Within PET-OMat-S (machine-learned potential), NaCl-type mercury selenide (at 1.5 GPa) is found to have a cell volume per atom of 24 Å3/atom. As measured, HgSe (F-43m) at ambient pressure has a volume of 27.98 Å³/atom (diffraction).
Ba2HgSbBi (Cmc21) (+0.75% biaxial strain in the (001) plane) was studied in r2SCAN meta-GGA, where its cell volume per atom equals 39 Å3/atom.